| Crystal | Symmetry | Method | Remark | Computed band-gap energy [eV] | experiment |
|---|---|---|---|---|---|
| CsYZnTe<sub>3</sub> | Cmcm, No. 63 | DD-r2SCANH with spin-orbit coupling | - | 2.35 | - |
| GaTa4Te6Se2 | Imm2 | r2SCAN+rVV10 | - | 0.19 | - |
| YBi(PO<sub>4</sub>)<sub>2</sub> | I-4m2, No. 119 | DFT-HSE06 | - | 6.26 | - |
| Pr<sub>3</sub>SbTe<sub>2</sub> | Immm, No. 71 | r2SCAN+rVV10 | 4f levels left out | 0.00 | - |
| Gd2S3-type Sc<sub>2</sub>O<sub>3</sub> | - | DFT-HSE06 | - | 3.97 | Sc2O3 (Ia-3): band gap = 5.7 eV |
| Rb<sub>2</sub>Hg<sub>3</sub>Sn<sub>2</sub>S<sub>8</sub> | P2<sub>1</sub>/c, No. 14 | DFT-HSE06 | - | 2.74 | Rb2Hg3Sn2S8 (monoclinic): band gap = 2.4 eV |
| Zn3TeO6 | C2/c | DFT-HSE06 | - | 3.22 | - |
| Mg<sub>4</sub>ZnS<sub>5</sub> | R3m, No. 160 | DD-r2SCANH with spin-orbit coupling | - | 4.90 | - |
| CuMg2GaS4 | I-42m | r2SCAN+rVV10 | - | 2.07 | - |
| Ba<sub>2</sub>SrSb<sub>2</sub> | P2<sub>1</sub>/c, No. 14 | r2SCAN+rVV10 | - | 1.48 | - |
| Rb<sub>2</sub>SnO<sub>2</sub> | P2<sub>1</sub>2<sub>1</sub>2<sub>1</sub>, No. 19 | HSE06+D3 | - | 3.10 | - |
| ZnMnTi2O6 | R3 | DFT-HSE06 | - | 3.30 | - |
| beta-InSe | P6<sub>3</sub>/mmc, No. 194 | HSE06+D3 | - | 1.21 | band gap = 1.34 eV (12 K, photoluminescence) |
| Mg<sub>5</sub>NiO<sub>6</sub> | C2/m, No. 12 | DFT-HSE06 | - | 5.65 | - |
| V<sub>3</sub>Sb | Pm-3m, No. 221 | DFT-r2SCAN | - | 0.00 | V3Sb (phase not stated): band gap = 0 eV (a metal, no gap) |
| BaSrCeZrO<sub>6</sub> | P2<sub>1</sub>, No. 4 | DFT-HSE06 | - | 4.22 | - |